At the GGA-PBEsol level, NbW2Ge2Si4 (space group Fmm2) (-0.75% uniaxial strain along [010]) shows a volume of 14 Å³ per atom. According to PET-OMat-S (machine-learned potential), Ni5Ta3 (space group Cmmm, orthorhombic) has a bulk modulus of 204 GPa. According to LDA, Al5Cu3NiPt (space group Cm, monoclinic) (remark: doubtful: it includes the strain energy of another functional's geometry) has a formation energy of -0.5 eV per atom. According to rev-vdW-DF2, MoS4Se2Ti2 (space group P3m1, trigonal) has a volume of 20 Å³ per atom. At the TASK level, C14H8Hg2I4S6 (space group P-1, triclinic) (+2.25% biaxial strain in the (001) plane, other dimensions held) shows a theoretical smallest direct gap of 2.499 eV. At the PET-OMat-S (machine-learned potential) level, Ag2Hg5V (space group I4/mmm, tetragonal) shows an elastic constant C44 of 12.92 GPa, a Poisson's ratio (Hill average) of 0.421, a longitudinal speed of sound in a polycrystal of 2.349 km/s, a transverse speed of sound in a polycrystal of 0.869 km/s and an elastic Debye temperature of 106.9 K. According to GGA-PBEsol, ordered Ta0.5Nb0.5Sn2 (space group I422, tetragonal) (+4.5% biaxial strain in the (110) plane, other dimensions held) has a density of states within about 0.2 eV of the Fermi level of 0.654 states/eV per atom, an energy relative to the unstrained cell of 65.28 meV/atom and a mean in-plane stress, positive in tension of 9.279 GPa. At the TASK level, chalcopyrite copper gallium ditelluride (space group I-42d, tetragonal) (+3% uniaxial strain along [100], other dimensions held) shows a theoretical band gap of 0.9 eV. When unstrained CuGaTe2 (chalcopyrite, I-42d) is measured, the band gap is 1.23 eV. According to GGA-PBEsol, Rh2Si2U (space group I4/mmm, tetragonal) has a volume of 16 Å³ per atom. Experiment gives Rh2Si2U (I4/mmm) a volume of 16.08 Å³/atom (diffraction). At the MACE-MPA-0+D3(BJ) (machine-learned potential) level, Hf3ZrO8 (space group R-3m) shows a volume of 11 Å³ per atom. At the GGA-PBEsol level, LaTaO4 (lanthanum orthotantalate) (space group Cmc21, orthorhombic) (+3% uniaxial strain along [100], other dimensions held) shows an electron effective mass of 1.19 electron masses. At the SevenNet-0 (machine-learned potential) level, LaFeSi (space group P4/nmm) (-3% biaxial strain in the (100) plane) shows an energy relative to the unstrained cell of 14.72 meV/atom and a mean in-plane stress, positive in tension of -4.033 GPa. At the r2SCAN-L level, Zr5Tl (space group Amm2) shows a density of states within about 0.2 eV of the Fermi level of 1.180 states/eV per atom. At the r²SCAN level, Co6HfNbSi6Ti (space group Fmm2, orthorhombic) shows a density of 7.315 g/cm³, a mean distance to the nearest neighbour of 2.324 Å, a lattice constant a of 5.151 Å, a lattice constant b of 9.599 Å, a lattice constant c of 15.45 Å and a mean distance from the Nb site to its 16 nearest neighbours of 2.913 Å. According to HSE06, KRbSeZn (space group F-43m, cubic) has an electron effective mass of 0.44 electron masses. According to r2SCAN+D3(BJ), SnS2 (stannic sulfide) (space group P63/mmc, hexagonal) has a volume of 23 Å³ per atom. At the MACE-MPA-0 (machine-learned potential) level, Al2CoFeIr2Ti2 (space group P-4m2, tetragonal) (remark: without LO-TO splitting) shows a highest zone-center phonon of 345 cm⁻¹. According to r²SCAN, BaBiSeS (space group R3m) has a density of states within about 0.2 eV of the Fermi level of 0.454 states/eV per atom and a mean Fermi velocity of 4.053 10⁵ m/s. At the r²SCAN level, AlBa3Sn2Zn (space group Imm2, orthorhombic) shows a formation energy of -0.6 eV per atom. According to SevenNet-l3i5+D3(BJ) (machine-learned potential), fluorite-type silicon(IV) oxide (space group Fm-3m, cubic) has a formation energy of -1.7 eV per atom. In experiments on SiO2 (phase not stated), the formation enthalpy is -3.15 eV/atom (298 K, crystalline). According to N12, VPd3 (space group Pm-3m) (spins parallel) has a volume of 14 Å³ per atom. Measurements on VPd3 (I4/mmm) find a volume of 14.34 Å³/atom (diffraction). At the CHGNet 0.3.0 (machine-learned potential) level, HfO6TaV2 (space group R3, rhombohedral) (at 15 GPa) shows a volume of 11 Å³ per atom. According to SevenNet-l3i5 (machine-learned potential), Gd3O (space group P6322, hexagonal) has a volume of 22 Å³ per atom. At the LDA level, ordered Hg0.5Cd0.5S0.75Te0.25 (space group Cm, monoclinic) (remark: doubtful: it includes the strain energy of another functional's geometry) shows a formation energy of -0.4 eV per atom. According to r²SCAN, Fe2GaC (space group P63/mmc) (remark: not the ground state) has a density of states within about 0.2 eV of the Fermi level of 0.625 states/eV per atom, a spin polarisation near the Fermi level of -53.61 %, a shear modulus (Hill average) of 85.19 GPa, a Young's modulus (Hill average) of 221.4 GPa, an elastic constant C11 of 300.9 GPa and an elastic constant C12 of 122.6 GPa. According to PET-OMat-S (machine-learned potential), Au5BaMg5Sr (space group Pmmm, orthorhombic) (remark: without LO-TO splitting) has a highest zone-center phonon of 302 cm⁻¹. According to rVV10, C6H4F8N2O6 (space group P-1, triclinic) (at 1 GPa) has a volume of 10 Å³ per atom. Experimentally, C6H4F8N2O6 (P-1) at ambient pressure has a volume of 11.69 Å³/atom (293 K, diffraction). At the CHGNet 0.3.0 (machine-learned potential) level, AgHfPd (space group I4mm, tetragonal) (-1% uniaxial strain along [110]) shows an energy relative to the unstrained cell of 0.505 meV/atom and a uniaxial stress, positive in tension of -0.855 GPa. At the GGA-PBEsol level, NiS4Ti2 (space group C2/m, monoclinic) (at 2 GPa) shows a volume of 15 Å³ per atom. At the GGA-PBEsol level, Ni2O3 (nickelic oxide) (space group Cmcm, orthorhombic) shows a density of states within about 0.2 eV of the Fermi level of 0.492 states/eV per atom, a spin polarisation near the Fermi level of -18.94 % and a largest spin moment on one atom of 1.366 μB. According to rVV10, VSn2S4Se2 (space group C2/m) (on the lattice of TaSn2S4Se2) has a mean distance to the nearest neighbour of 2.545 Å and a mean distance from the V site to its 6 nearest neighbours of 2.501 Å. At the HSE06+D3(BJ) level, C8H10P2 (space group P21/c, monoclinic) (remark: doubtful) shows an electron effective mass of 1.71 electron masses.